First-principles data

## TlI-type SnS, +0.8% uniaxial strain along [010]
r2SCAN+rVV10 results
volume: 24.1 Å³/atom
experiment: unstrained SnS (Pnma): volume 24.31 Å³/atom (diffraction)

## hexagonal Co2B (P63/mmc, No. 194)
r2SCAN-L results
volume: 9.1 Å³/atom
experiment: Co2B (I4/mcm): volume 8.85 Å³/atom (diffraction)

## orthorhombic CaB2Se4 (Cccm, No. 66)
MS-PBEl results
volume: 21.9 Å³/atom

## Na2US3 (C2/m)
DFT-r2SCAN results
volume: 23.2 Å³/atom

## tetragonal Fe2CrCSn (P4/mmm, No. 123), +2% biaxial strain in the (001) plane
rVV10 results
volume: 12.5 Å³/atom

## rhombohedral Mg4Cd3Se5Te2 (R3m, No. 160)
DFT-r2SCAN results
volume: 23.1 Å³/atom

## monoclinic Nb2MoS8 (C2/m, No. 12)
DFT-r2SCAN results
volume: 25.4 Å³/atom

## PtMn (P4/mmm), +2.25% uniaxial strain along [100]
DFT-HSE06 results
volume: 15.4 Å³/atom
experiment: unstrained PtMn (P4/mmm): volume 14.66 Å³/atom (diffraction)

## orthorhombic CaPtSi3 (Cmmm, No. 65)
DFT-PBEsol results
volume: 18.1 Å³/atom

## orthorhombic La4CoBi2 (Cmmm, No. 65)
DFT-PBEsol results
volume: 29.4 Å³/atom

## monoclinic Cu2CdSiSe3Te (Cm, No. 8)
DFT-PBEsol results
volume: 23.3 Å³/atom

## orthorhombic MgLa3N (Pmmm, No. 47), -1% biaxial strain in the (010) plane
PET-OMat-S (machine-learned potential) results
volume: 27.5 Å³/atom